Q: What does PBEsol give for lithium iron arsenide (P4/nmm, #129) (+0.5% strain applied along the [001] axis)?
A: The mean atomic volume is 14.3 Å^3/atom.
Experiment gives unstrained LiFeAs (P4/nmm) a volume of 14.94 Å³/atom (100 K, diffraction).

Q: What does r2SCAN give for PdAl (Pnma, #62)?
A: The mean atomic volume is 14.4 Å^3/atom.

Q: What does PET-OMat-S (machine-learned potential) give for fluorite-type cobalt disilicide (-2% (001) biaxial strain)?
A: The energy relative to the unstrained structure is 8.617 meV/atom and the average in-plane stress (tensile positive) is -4.884 GPa.

Q: What does PBE give for niningerite (magnesium sulphide)?
A: The bulk elastic modulus is 74 GPa.
As measured, it has a bulk modulus of 78.9 GPa.

Q: What does PBEsol give for sodium bismuth sulfide (R3̄m, #166) (+1.6% biaxial strain in (0001), no Poisson relaxation)?
A: The conduction-band effective mass is 0.24 m_e.

Task: estimate the Stillinger-Weber (force field) result for Cd₂SSe (P4̄m2, #115) (+3% (001) biaxial strain) (remark: without LO-TO splitting).
Answer: ω_max(Γ) 363 cm-1

Q: What does SevenNet-0 (machine-learned potential) give for EuSrNF (R3m) (remark: without LO-TO splitting)?
A: The ω_max(Γ) is 370 cm-1.

Task: estimate the PBEsol result for ThGeSe (I4/mmm, #139).
Answer: bulk elastic modulus 99 GPa

Task: estimate the LDA result for Sr3CdIrO6 (R-3c) (+0.8% biaxial strain in the (0001) plane).
Answer: mean atomic volume 13.6 Å^3/atom

Task: estimate the PET-OMat-S (machine-learned potential) result for CoMnO3 (R-3) (+1.5% uniaxial strain along [0001]).
Answer: energy relative to the unstrained structure 1.332 meV/atom and stress along the uniaxial loading direction (positive for tension) 2.887 GPa

Q: What does PBEsol give for Cu2ZrP2 (P-3m1) (-0.8% biaxial strain in the (0001) plane)?
A: The out-of-plane strain normal to (0001) is 0.620 %.

Task: estimate the RPBE result for HfZrC₂ (Fd3̄m, #227) (remark: doubtful: it includes the strain energy of another functional's geometry).
Answer: E − E(R3̄m ordering) -0.025 meV/atom

Q: What does PBE give for Hf₂Zr₃CN₄ (I4mm, #107) (-1% strain applied along the [110] axis)?
A: The density of states within about 0.2 eV of the Fermi energy is 0.305 states/eV per atom, the energy relative to the unstrained structure is 1.949 meV/atom and the stress along the uniaxial loading direction (positive for tension) is -5.296 GPa.

Q: What does PET-OMat-S (machine-learned potential) give for Na₉Ga₄ (Cmcm, #63) (-3% (001) biaxial strain)?
A: The energy relative to the unstrained structure is 6.406 meV/atom and the average in-plane stress (tensile positive) is -1.313 GPa.

Task: estimate the PBE result for monoclinic gallium sesquisulfide.
Answer: average first-shell bond length around the S site 2.334 Å

Q: What does PET-OMAD-S (machine-learned potential) give for PbGe (F-43m)?
A: The bulk elastic modulus is 39 GPa.

Task: estimate the SCAN result for In₂Al₃P₃As₂ (R3m, #160) (+2.4% biaxial strain in (0001), no Poisson relaxation).
Answer: calculated band gap 1.64 eV

Task: estimate the SevenNet-l3i5 (machine-learned potential) result for Mg₂CdZn₂O₅ (R3m, #160) (ordering with R3m symmetry, 10% of pairs unlike).
Answer: ΔE_f -1.79 eV/atom

Task: estimate the r²SCAN+D3(BJ) result for Hg₃Bi₂S₂Cl₈ (C2/m, #12) (-2% (001) biaxial strain).
Answer: unit-cell edge length a 12.77 Å, lattice parameter b 7.278 Å, c-axis length 9.370 Å, mass density 5.789 g/cm^3, avg. NN distance r_NN 2.581 Å and shortest Bi–neighbor distance in the first coordination shell 2.615 Å
In the lab, Hg3Bi2S2Cl8 (C2/m) shows a = 12.938, b = 7.383, c = 9.261 Å (on the paper's own axes). In the lab, unstrained Hg3Bi2S2Cl8 (monoclinic) shows a density of 5.744 g/cm³ (calculated from X-ray cell).

Task: estimate the WC result for B₂NP (P3m1, #156).
Answer: calculated minimum vertical band gap 0.927 eV

Q: What does MACE-MPA-0 (machine-learned potential) give for InCu₃S₃ (R3̄, #148)?
A: The bulk elastic modulus is 55 GPa.

Task: estimate the PBE+U result for Gd₂OsC₄ (Ibam, #72).
Answer: mean atomic volume 14.4 Å^3/atom

Task: estimate the PBEsol result for Al₂AsSb (P4̄m2, #115).
Answer: mean atomic volume 25.9 Å^3/atom

Task: estimate the LDA result for lithium hafnate (C2/m, #12) (+3% biaxial strain in (001), no Poisson relaxation).
Answer: energy relative to the unstrained structure 19.36 meV/atom and average in-plane stress (tensile positive) 9.903 GPa

Q: What does LDA give for CuCoAl2 (P4/mmm)?
A: The Debye characteristic temperature from elastic data is 527.9 K.

Task: estimate the MACE-MPA-0 (machine-learned potential) result for Mg₂H₂SiO₅ (Imm2, #44).
Answer: mean atomic volume 12.0 Å^3/atom

Q: What does revTPSS give for ZrSnSe₄ (Cmmm, #65) (remark: doubtful: it includes the strain energy of another functional's geometry)?
A: The ΔE_f is -0.74 eV/atom.

Task: estimate the r²SCAN+rVV10 result for TaW₂MoS₈ (Pmm2, #25) (-3% strain applied along the [100] axis).
Answer: distance from W to its farthest first-shell neighbor 2.427 Å and average lateral strain 0.550 %

Q: What does PBE0 give for Pb₂SeTe (R3̄m, #166)?
A: The calculated band gap is 1.43 eV.
In experiments on PbSe0.5Te0.5 (alloy, Fm-3m), the band gap is 0.3 eV (300 K, optical gap).

Task: estimate the LDA result for Rh₂Cu (I4/mcm, #140) (+1% (100) biaxial strain).
Answer: calculated band gap 0.00 eV

Task: estimate the rigid-ion Morse (force field) result for Ruddlesden–Popper Sr₃Ti₂O₇ (I4/mmm, #139) (+2% (001) biaxial strain).
Answer: energy relative to the unstrained structure 6.494 meV/atom and average in-plane stress (tensile positive) 3.817 GPa

Q: What does rigid-ion Morse (force field) give for MgZn₃O₄ (Amm2, #38) (uniaxial strain ∥ [001]: +2.25%, transverse dimensions constant)?
A: The energy relative to the unstrained structure is 3.321 meV/atom and the stress along the uniaxial loading direction (positive for tension) is 3.813 GPa.